Within DFT-HSE06, Fe1 Na2 O4 (Cmcm) (-1.6% biaxial strain in the (001) plane) is found to have a calculated energy gap of 2.9 eV.

Within PET-MAD-S 1.6+D3(BJ) (machine-learned potential), ordered InTe$_{0.5}$Se$_{0.5}$ (R3m) is found to have an E$_f$ of -0.5 eV/atom.

A sheet of ZrSe2 (on the lattice of SnSe2) was studied in DFT-HSE06, where its electron affinity (EA) equals 4.9 eV.

B4 N5 Sc1 (R3m) was studied in GFN1-xTB (tight binding), where its calculated smallest direct gap equals 0.525 eV.

Within DFT-PBE, As1 Cu1 Si1 Zr1 (P4/nmm) is found to have a V/N of 17 Å3/atom.

F3 N3 Pb2 Zr2 (Pmmm) was studied in r2SCAN+rVV10, where its V/N equals 15 Å3/atom.

Within PBE+D3(BJ), Ge1 S1 Se1 (P6$_3$mc) is found to have a G$_{VRH}$ of 21.62 GPa, an E$_{Hill}$ of 54.70 GPa, a single-crystal elastic constant C11 of 124.6 GPa, a single-crystal elastic constant C12 of 48.07 GPa, a single-crystal elastic constant C13 of 13.36 GPa and a single-crystal elastic constant C33 of 34.13 GPa.

Within DFT-PBE, TiMoCo4 (F-43m) is found to have a V/N of 12 Å3/atom.

Within DFT-r2SCAN, Hf1 Nb2 O9 Pb3 (Cmmm) is found to have a mean density of states in a window of roughly ±0.4 eV centred on E$_F$ of 0.302 states/eV per atom.

Within DFT-PBE, Ni1 Pt1 (Pm-3m) is found to have an E$_f$ of 0.0 eV/atom. When Ni1 Pt1 (P4/mmm) is measured, the formation enthalpy is -19 kJ/mol, or -0.096 eV/atom (298 K, calorimetry).

Within PET-OMAD-S (machine-learned potential), CuSe (Cmcm) (+1.6% biaxial strain in the (001) plane, other dimensions held) is found to have an E$_{strained}$ − E$_{unstrained}$ of 5.940 meV atom⁻¹ and an average in-plane stress (σ$_{xx}$ + σ$_{yy}$)/2 (tensile > 0) of 3.012 GPa.

ordered TiSi$_{0.75}$Ge$_{0.25}$ (P2/m) (+1.2% biaxial strain in the (001) plane) was studied in PW91, where its mean density of states in a window of roughly ±0.2 eV centred on E$_F$ equals 0.513 states/eV per atom.

Al1 As2 Tl1 (P4/mmm) was studied in DFT-PBEsol, where its V/N equals 21 Å3/atom.

Within rigid-ion Morse (force field), ordered Ba$_{0.5}$Sr$_{0.5}$TiO$_3$ (Fm-3m) (-0.8% uniaxial strain along [001]) is found to have an E$_{strained}$ − E$_{unstrained}$ of 0.383 meV atom⁻¹ and a stress along the uniaxial loading direction (positive for tension) of -1.238 GPa.

A sheet of SnCdSe2 was studied in DFT-r2SCAN (remark: doubtful), where its valence band maximum below the vacuum level equals 5.7 eV.

ordered HfVW$_{0.5}$Mo$_{0.5}$ (C2/m) was studied in DFT-r2SCAN, where its V/N equals 17 Å3/atom.

Within HSE06@PBE, ordered Cd$_{0.5}$Zn$_{0.5}$Ga$_2$O$_4$ (F-43m) (+2.4% uniaxial strain along [110]) is found to have a calculated energy gap of 3.5 eV.

TiVO4 (Cmmm) was studied in revTPSS, where its mean density of states in a window of roughly ±0.2 eV centred on E$_F$ equals 0.469 states/eV per atom, its spin polarization around the Fermi energy equals 99.99 % and its largest local magnetic moment (spin contribution) equals 0.979 μB.

Within optB88-vdW, Mo1 Re1 S2 Se2 (P3m1) is found to have a mean density of states in a window of roughly ±0.2 eV centred on E$_F$ of 0.631 states/eV per atom.

Lu2 Se3 (R-3c) (on the lattice of Lu2S3) was studied in HSE06@PBE, where its calculated energy gap equals 2.5 eV.

HgSbSe2 (R-3m) was studied in DFT-PBE, where its mean density of states in a window of roughly ±0.2 eV centred on E$_F$ equals 0.513 states/eV per atom and its Fermi-surface average of v$_F$ equals 6.649 10⁵ m/s.

Within MEAM (force field), L10 CoNi is found to have a relative energy vs. the P2/m polymorph of 1.26 meV atom⁻¹.

C2 Hf2 N3 Ti3 (Imm2) (-1% biaxial strain in the (001) plane) was studied in LAK, where its mean density of states in a window of roughly ±0.2 eV centred on E$_F$ equals 0.327 states/eV per atom.

Cu3 Fe1 (Fm-3m) (on the lattice of Ni3Fe) was studied in DFT-PBE, where its nearest-neighbor distance averaged over all atoms equals 2.444 Å and its mean Cu-site bond distance (CN = 8) equals 2.444 Å.